First-principles data

- trigonal CdMgSSe in P3m1, No. 156, +1.5% [1-100] uniaxial strain: CHGNet 0.3.0 (machine-learned potential) cell volume per atom 26.7 A^3/atom
- monoclinic Ge2Sc2S2Te3 in Cm, No. 8: WC cell volume per atom 25.4 A^3/atom
- trigonal Ti3Ta2NbC6 in P3m1, No. 156, +2.4% (0001) biaxial strain: PBEsol cell volume per atom 10.8 A^3/atom
- tetragonal ZnSnO2 in P4mm, No. 99: MACE-MPA-0+D3(BJ) (machine-learned potential) cell volume per atom 16.5 A^3/atom
- trigonal WSnS3Te in P3m1, No. 156: r²SCAN+D3(BJ) cell volume per atom 22.2 A^3/atom
- orthorhombic Mo10Ge3Si3 in Fmm2, No. 42, -1.6% [100] uniaxial strain: PBE cell volume per atom 14.7 A^3/atom
- trigonal Si3C in P3m1, No. 156, pressurized to 1.5 GPa: MACE-MPA-0 (machine-learned potential) cell volume per atom 14.4 A^3/atom
- orthorhombic Pt4GeSi in Pmc2_1, No. 26: PBEsol cell volume per atom 14.9 A^3/atom
- trigonal Ba3SrTa2O9 in P-3m1, No. 164, +1% (11-20) biaxial strain: PBEsol cell volume per atom 15.6 A^3/atom [measured: unstrained Ba3SrTa2O9 (P63/mmc): volume 16.34 Å³/atom (diffraction)]
- cubic carbon in Fd-3m, No. 227: revTPSS cell volume per atom 5.7 A^3/atom [measured: volume 5.67 Å³/atom (313 K, diffraction)]
- TaNb6C7 in R-3m, +1% uniaxial strain along [11-20]: PET-MAD-S 1.6 (machine-learned potential) cell volume per atom 11.4 A^3/atom
- orthorhombic La2Co3 in Cmce, No. 64, +2% (001) biaxial strain: MACE-MPA-0 (machine-learned potential) cell volume per atom 19.5 A^3/atom [measured: unstrained La2Co3 (Cmce): volume 19.59 Å³/atom (diffraction)]
- orthorhombic KBiTi2O6 in Amm2, No. 38: PBE cell volume per atom 12.8 A^3/atom
- Ni3Cu3Sn2 in Pm, +1% uniaxial strain along [100]: r2SCAN cell volume per atom 13.2 A^3/atom
- Sr2ZnBi2 in Ibam, +1.2% uniaxial strain along [001]: PBE cell volume per atom 34.6 A^3/atom
- orthorhombic Mg3SeTe2 in Imm2, No. 44: PBEsol cell volume per atom 30.8 A^3/atom
- trigonal CdZnSe2 in P3m1, No. 156: PBE cell volume per atom 26.6 A^3/atom
- trigonal HgZnSe2 in P3m1, No. 156: PBEsol cell volume per atom 25.6 A^3/atom
- SrScSn2Si2 in Amm2: PBEsol cell volume per atom 22.8 A^3/atom
- tetragonal TiNbSi4 in I4/mmm, No. 139: AM05 cell volume per atom 16.1 A^3/atom
- AlB3N4 in Imm2, at 1.5 GPa: GFN1-xTB (tight binding) cell volume per atom 10.4 A^3/atom
- trigonal Pb3Si in P3m1, No. 156: RPBE cell volume per atom 38.2 A^3/atom
- TlGaPAs in Pmm2, +2% uniaxial strain along [001]: PET-MAD-S 1.6 (machine-learned potential) cell volume per atom 25.3 A^3/atom
- monoclinic Fe3CoNi2 in C2/m, No. 12, +1% [001] uniaxial strain: PBE cell volume per atom 11.3 A^3/atom
- tetragonal Sr2ZrSnO6 in P4/mcc, No. 124: rigid-ion Morse (force field) cell volume per atom 13.8 A^3/atom
- orthorhombic GaAlP2 in Pmn2_1, No. 31: r2SCAN cell volume per atom 20.4 A^3/atom
- orthorhombic GeSi3 in Fmm2, No. 42: LAK cell volume per atom 22.3 A^3/atom
- rhombohedral MgNiFe4O8 in R3m, No. 160, pressurized to 6 GPa: PBE cell volume per atom 10.3 A^3/atom
- orthorhombic HfMoN2 in Pnnm, No. 58, +1% [010] uniaxial strain: PBEsol cell volume per atom 10.8 A^3/atom
- orthorhombic Ag3Cd in Pnnm, No. 58, +0.5% (100) biaxial strain: PBE cell volume per atom 18.9 A^3/atom
- orthorhombic InGaPSb in Pmm2, No. 25, +2% (001) biaxial strain: CHGNet 0.3.0 (machine-learned potential) (remark: doubtful: it relaxed to a cell whose proportions differ from the given one's by over 8%) cell volume per atom 27.6 A^3/atom
- rock-salt tin(II) sulfide: PBE cell volume per atom 25.0 A^3/atom [measured: volume 24.39 Å³/atom (diffraction)]